First-principles data

formula & space group & system & functional & remark & atomic volume [Å3/atom] & experimental value \\
\hline
WS2 & P63/mmc & +0.75% uniaxial strain along [1-100] & PBE+D3(BJ) & - & 17.5 & unstrained WS2 (P63/mmc): volume = 17.68 Å³/atom (diffraction) \\
monoclinic CoPt$_{2}$RuSi$_{4}$ & Pm, no. 6 & pressurized to 6 GPa & MACE-MPA-0 (machine-learned potential) & - & 13.7 & - \\
RuFeSi4 & R-3m & - & MACE-MPA-0 (machine-learned potential) & - & 14.2 & - \\
LiBr & I4/mmm & - & rev-vdW-DF2 & - & 24.4 & LiBr (Fm-3m): volume = 20.81 Å³/atom (diffraction) \\
NbGe2 & I4/mmm & - & DFT-PBE & - & 16.6 & - \\
cubic PZO & - & relaxed from Pmmm & DFT-PBE & - & 14.6 & PbZrO3 (Pbam): volume = 14.25 Å³/atom (300 K, diffraction) \\
tetragonal Sr$_{2}$TiCrO$_{6}$ & P4/mmm, no. 123 & - & DFT-PBE & - & 11.8 & - \\
SnSiO4 & P21/c & - & SevenNet-l3i5 (machine-learned potential) & - & 10.1 & - \\
tiemannite (mercuric selenide) & - & +1.2% equibiaxial strain in (111) & DFT-PBE & - & 31.1 & unstrained HgSe (F-43m): volume = 27.98 Å³/atom (diffraction) \\
lonsdaleite germanium & - & -1.6% equibiaxial strain in (10$\bar{1}$0) & DFT (LDA) & - & 22.2 & unstrained Ge (Fd-3m): volume = 22.63 Å³/atom (diffraction) \\
monoclinic PdPtCo$_{2}$O$_{4}$ & C2/m, no. 12 & - & DFT (LDA) & - & 9.8 & - \\
breithauptite (nickel antimonide) & P6$_{3}$/mmc, no. 194 & - & DFT (LDA) & - & 16.3 & volume = 17.28 Å³/atom (diffraction) \\
cubic MgLi$_{2}$ & Fd$\bar{3}$m, no. 227 & +1% equibiaxial strain in (001) & DFT (LDA) & - & 18.7 & - \\
orthorhombic ordered Ba$_{0.5}$Sr$_{0.5}$PbO$_{3}$ & Imm2, no. 44 & - & DFT (LDA) & - & 15.2 & - \\
tetragonal Pb$_{2}$TiNbO$_{6}$ & P4/mmm, no. 123 & - & DFT-PBEsol & - & 12.6 & - \\
hexagonal indium monotelluride & P6$_{3}$/mmc, no. 194 & +0.8% strain applied along the [11$\bar{2}$0] axis & CHGNet 0.3.0+D3(BJ) (machine-learned potential) & - & 35.0 & unstrained InTe (Fm-3m): volume = 29.22 Å³/atom (diffraction) \\
TaAs & P-62m & - & PET-MAD-S 1.6 (machine-learned potential) & - & 20.1 & - \\
NbO2 & I41/amd & +3% biaxial strain in the (001) plane & DFT-PBEsol & - & 12.2 & unstrained NbO2 (I41/a): volume = 11.71 Å³/atom (diffraction) \\
trigonal ordered Ga$_{0.625}$In$_{0.375}$N & P3m1, no. 156 & - & DFT-PBE & - & 13.3 & - \\
Sr2InNbO6 & Fm-3m & - & DFT-PBEsol & - & 13.5 & Sr2InNbO6 (P21/c): volume = 13.35 Å³/atom (diffraction) \\
titania-II & - & - & DFT-PBEsol & - & 10.1 & TiO2 (P42/mnm): volume = 10.41 Å³/atom (diffraction) \\
cubic CrRh$_{3}$ & Pm$\bar{3}$m, no. 221 & - & DFT-PBEsol & - & 13.1 & - \\
Ag5CdSn2 & Pmm2 & -1% uniaxial strain along [100] & PET-MAD-S 1.6 (machine-learned potential) & - & 19.4 & - \\
monoclinic CdGa$_{2}$S$_{2}$Se$_{2}$ & C2, no. 5 & - & SevenNet-l3i5 (machine-learned potential) & - & 25.4 & - \\
AuInSe2 & P3m1 & - & DFT-PBE & - & 29.6 & - \\
rhombohedral Al$_{4}$Ga$_{3}$As$_{7}$ & R3m, no. 160 & ordered R3m structure with 29% unlike-atom pairs & PET-OMat-S (machine-learned potential) & - & 23.7 & - \\
D022 NbGa$_{3}$ & - & - & DFT-PBE & - & 16.1 & volume = 15.69 Å³/atom (diffraction) \\
B2 TiAu & - & - & DFT (LDA) & doubtful & 16.3 & volume = 17.23 Å³/atom (diffraction) \\
monoclinic ordered Sc$_{0.6}$Al$_{0.4}$N & C2/m, no. 12 & +3% equibiaxial strain in (100) & DFT (r2SCAN) & - & 10.7 & - \\
tetragonal Fe$_{2}$RhCoAl$_{4}$ & P4/mmm, no. 123 & - & SevenNet-l3i5 (machine-learned potential) & - & 12.3 & - \\
Hg2AsI & P3m1 & - & PET-OMat-S (machine-learned potential) & - & 31.3 & - \\
Ba3ZrTi2O9 & Pmm2 & -0.8% uniaxial strain along [010] & PET-OMat-S (machine-learned potential) & - & 14.1 & - \\